| Compound | Symmetry | Case | Functional | Result | experimental value |
|---|---|---|---|---|---|
| ZnCs3Br5 | I4/mcm | - | r2SCAN+rVV10 | density 4.23 g/cm³; energy above competing phases -2 meV/atom; cohesive energy 3.04 eV/atom | - |
| CoSr2O4 | C2/m | - | r2SCAN+U | formation energy -2.26 eV per atom | - |
| V2CaSrO6 | Fm-3m | - | r2SCAN meta-GGA | volume 11.0 Å³ per atom | - |
| SrHgTl | P63mc | - | r2SCAN meta-GGA | formation energy -0.49 eV per atom | - |
| α-tin monoselenide | - | - | G0W0@r2SCAN | least direct gap by G0W0 from r2SCAN 1.76 eV; excess of the least direct gap over the band gap by G0W0 from r2SCAN 0.33 eV | smallest direct gap 1.05 eV (orthorhombic layered Pmcn, 300 K, polarised white-light reflection/transmission) |
| MoCa3O5 | P1 | - | r2SCAN+U | density 3.90 g/cm³ | - |
| SiO5S | C2/c | - | HSE06 hybrid DFT | computed least direct gap 7.56 eV; density 3.28 g/cm³; energy above competing phases 85 meV/atom | - |
| TlLuF6 | P-6 | - | an optimally tuned hybrid (PBE-based, with a spin-orbit correction) | computed excess of the least direct gap over the band gap, by the optimally tuned hybrid 0.03 eV | - |
| Pt5Sc2NpLu2 | Cmcm | - | r2SCAN meta-GGA | largest atomic moment 3.53 μB; magnetisation 0.00 T; size of the spin polarisation at Fermi level 0.0 %; lead of parallel spins over the best other order -10 meV per magnetic atom | - |
| CsAgF3 | I4/mcm | - | PBEsol+DMFT at 600 K, paramagnetic | largest instantaneous local moment along one axis by DMFT 0.93 μB; lasting local moment by DMFT 0.8 μB | - |
| Fe7O10 | C2/m | - | r2SCAN+U | largest atomic moment 3.87 μB; magnetisation 0.00 T; lead of parallel spins over the best other order -155.4 meV per magnetic atom | - |
| LaCsS2 | R-3m | - | HSE06 hybrid DFT | volume 32.7 Å³ per atom | - |
| SmMnO3 | Pnma | - | r2SCAN+U fit to orders, mean field | mean-field Curie temperature by the fit to orders 209 K | - |
| InPt2Lu | Fm-3m | compare: structure | DFT-LDA | volume in LDA 17.73 Å³ per atom; formation energy in LDA -0.937 eV per atom | - |
| NiHgRb2Cl6 | Fm-3m | - | r2SCAN+rVV10 | computed least direct gap 0.94 eV | - |
| seleninyl fluoride (SeOF2) | Pca2_1 | - | r2SCAN+D4 | density 3.50 g/cm³; energy above competing phases -42 meV/atom | - |